GaInS3 in Cm, (010) surface, thickness t = 7.6 Å by HSE06@PBE -> calculated VBM–CBM gap 2.62 eV [measured: bulk GaInS3 (P61): band gap 2.73 eV (imaging spectroscopic ellipsometry)]
AlGaAsSb in P3m1 by HSE06@PBE -> calculated VBM–CBM gap 0.87 eV
θ-Al2O3 by HSEsol -> calculated VBM–CBM gap 6.14 eV [measured: band gap 7.4 eV (θ)]
WMo3S4Se4 in R3m by HSE06 hybrid DFT -> calculated VBM–CBM gap 1.39 eV
monoclinic Na2CO3 by HSE06@PBE -> calculated VBM–CBM gap 5.67 eV
AlBN2 in Cm, (010) surface, thickness t = 6.7 Å by HSE06@PBE -> calculated VBM–CBM gap 3.32 eV
TiCdO3 in R3c by DFT (PBE) -> calculated VBM–CBM gap 2.56 eV [measured: TiCdO3 (Pnma): band gap 2.8 eV (powder, diffuse reflectance)]
Al6AsP2Sb3 in Pmm2 by DFT (PBEsol) -> calculated VBM–CBM gap 0.24 eV
HfY3 in Imm2 by DFT (PBEsol) -> calculated VBM–CBM gap 0.00 eV
CuPtCo in P3m1, (11-20) surface, thickness t = 4.0 Å by DFT (PBEsol) -> calculated VBM–CBM gap 0.00 eV
RbKSeBr6 in I-4m2 by HSEsol -> calculated VBM–CBM gap 2.57 eV
InGaS2 in P3m1, sheet, 2 layers by HSE06@PBE -> calculated VBM–CBM gap 2.32 eV
Pb4Si5Ge3 in P3m1 by rSCAN -> calculated VBM–CBM gap 0.00 eV
BN in P-6m2, ultrathin sheet, number of layers: 4 by PBE0@PBE -> calculated VBM–CBM gap 6.42 eV [measured: BN (P-6m2): optical gap 5.83 eV (film, 1 layer, UV-vis absorption)]
GeO2 in Pa-3 by DFT-LDA -> calculated VBM–CBM gap 0.55 eV [measured: GeO2 (rutile, P42/mnm): band gap 4.68 eV (10 K, optical absorption)]
SnS2 in I-42d, (110) surface, thickness t = 9.7 Å by MS2 -> calculated VBM–CBM gap 2.01 eV [measured: bulk SnS2 (hexagonal, P-3m1): band gap 2.3 eV]